Calculated properties

orthorhombic Ti2NBr (Pmm2, orthorhombic)
functional: rev-vdW-DF2
DOS within ~0.2 eV of EF: 0.581 states/eV per atom
average vF: 2.214 10⁵ m/s

orthorhombic TaW4Mo3 (Cmmm, orthorhombic), +2% uniaxial strain along [010], other dimensions held
functional: DFT-PBEsol
DOS within ~0.2 eV of EF: 0.468 states/eV per atom
strain-induced change in total energy: 8.584 meV atom⁻¹
uniaxial stress σ (positive in tension): 8.895 GPa

monoclinic Pt2CuAl5 (Pm, monoclinic), +3% biaxial strain in the (010) plane, other dimensions held
functional: DFT (r2SCAN)
DOS within ~0.2 eV of EF: 0.289 states/eV per atom
average in-plane stress (tensile positive): 8.582 GPa

CsCl-type AgZn
functional: DFT-PBE
DOS within ~0.2 eV of EF: 0.253 states/eV per atom
average vF: 13.94 10⁵ m/s
isotropic shear modulus μ (Hill approximation): 21.00 GPa
Young's modulus (Voigt–Reuss–Hill average): 58.50 GPa
elastic stiffness coefficient c11: 95.79 GPa
elastic stiffness coefficient c12: 88.76 GPa
experiment: C11 101.9 GPa (ultrasonic pulse-echo data of Matsuo 1980)

TiAl3O6 (R3), +2.25% biaxial strain in the (0001) plane
functional: rev-vdW-DF2
DOS within ~0.2 eV of EF: 0.498 states/eV per atom
spin polarization near the Fermi level: 100 %
largest local spin magnetic moment μ_spin: 0.869 μB
strain-induced change in total energy: 13.53 meV atom⁻¹
average in-plane stress (tensile positive): 10.48 GPa

rhombohedral NbRu (R-3m, rhombohedral)
functional: PW91
DOS within ~0.2 eV of EF: 1.309 states/eV per atom
average vF: 4.110 10⁵ m/s

monoclinic CrTi2HfN4 (P2/m, monoclinic), +1.6% biaxial strain in the (001) plane, other dimensions held
functional: DFT (LDA)
DOS within ~0.2 eV of EF: 0.456 states/eV per atom
spin polarization near the Fermi level: -11.95 %
largest local spin magnetic moment μ_spin: 1.406 μB
strain-induced change in total energy: 10.29 meV atom⁻¹
average in-plane stress (tensile positive): 10.80 GPa

cubic Ta (Im-3m, cubic), -1% biaxial strain in the (001) plane
functional: DFT-PBEsol
DOS within ~0.2 eV of EF: 1.288 states/eV per atom
average vF: 6.184 10⁵ m/s
strain-induced change in total energy: 3.541 meV atom⁻¹
average in-plane stress (tensile positive): -2.943 GPa

rhombohedral CaY2CrO6 (R-3, rhombohedral), at 8 GPa
functional: DFT (LDA)
DOS within ~0.2 eV of EF: 0.533 states/eV per atom
spin polarization near the Fermi level: 100 %
largest local spin magnetic moment μ_spin: 1.829 μB

rhombohedral Fe2NF (R3m, rhombohedral)
functional: DFT-PBEsol
DOS within ~0.2 eV of EF: 0.662 states/eV per atom
average vF: 1.759 10⁵ m/s
spin polarization near the Fermi level: -59.33 %
largest local spin magnetic moment μ_spin: 2.914 μB

Cr2Te2P, sheet
functional: DFT (r2SCAN)
remark: not the ground state
DOS within ~0.2 eV of EF: 0.316 states/eV per atom
spin polarization near the Fermi level: 62.89 %
largest local spin magnetic moment μ_spin: 3.063 μB

ReSSe, 2D sheet
functional: PW91
DOS within ~0.2 eV of EF: 0.752 states/eV per atom

hexagonal close-packed Li
functional: DFT (r2SCAN)
DOS within ~0.2 eV of EF: 0.454 states/eV per atom
average vF: 8.674 10⁵ m/s

trigonal Ti3Se2Te4 (P3m1, trigonal), +4.5% uniaxial strain along [11-20]
functional: vdW-DF
DOS within ~0.2 eV of EF: 0.394 states/eV per atom

monoclinic PtPdAu2 (P2/m, monoclinic), +1% uniaxial strain along [001]
functional: DFT-PBE
DOS within ~0.2 eV of EF: 0.655 states/eV per atom
average vF: 4.858 10⁵ m/s
strain-induced change in total energy: 0.788 meV atom⁻¹
uniaxial stress σ (positive in tension): 1.323 GPa

TaWSSe3 (P3m1)
functional: optB88-vdW
DOS within ~0.2 eV of EF: 0.436 states/eV per atom

cubic NiRh2Sn (Fm-3m, cubic)
functional: revPBE
DOS within ~0.2 eV of EF: 1.269 states/eV per atom
average vF: 1.758 10⁵ m/s
spin polarization near the Fermi level: -76.71 %
largest local spin magnetic moment μ_spin: 0.693 μB

tetragonal CuAl3 (P4/mmm, tetragonal)
functional: WC
DOS within ~0.2 eV of EF: 0.293 states/eV per atom
energy relative to the Cmmm phase: -57.44 meV atom⁻¹

orthorhombic CoAgSn8 (C222, orthorhombic)
functional: DFT-PBEsol
DOS within ~0.2 eV of EF: 0.439 states/eV per atom

ScTaP2 (P-3m1), +3% biaxial strain in the (0001) plane
functional: DFT (r2SCAN)
DOS within ~0.2 eV of EF: 0.321 states/eV per atom

orthorhombic Pt5NiGe3Si (Amm2, orthorhombic), +2.25% shear strain between [010] and [100]
functional: DFT (r2SCAN)
DOS within ~0.2 eV of EF: 0.392 states/eV per atom
strain-induced change in total energy: 1.436 meV atom⁻¹
shear stress component: 1.324 GPa

NbMoSe3Te (P3m1), +1% biaxial strain in the (0001) plane
functional: DFT (LDA)
DOS within ~0.2 eV of EF: 0.572 states/eV per atom

Al3Au (Pm-3m)
functional: PBEsol+SOC
DOS within ~0.2 eV of EF: 0.368 states/eV per atom
average vF: 11.89 10⁵ m/s

dhcp Al (P63/mmc)
functional: DFT (r2SCAN)
DOS within ~0.2 eV of EF: 0.364 states/eV per atom
average vF: 13.57 10⁵ m/s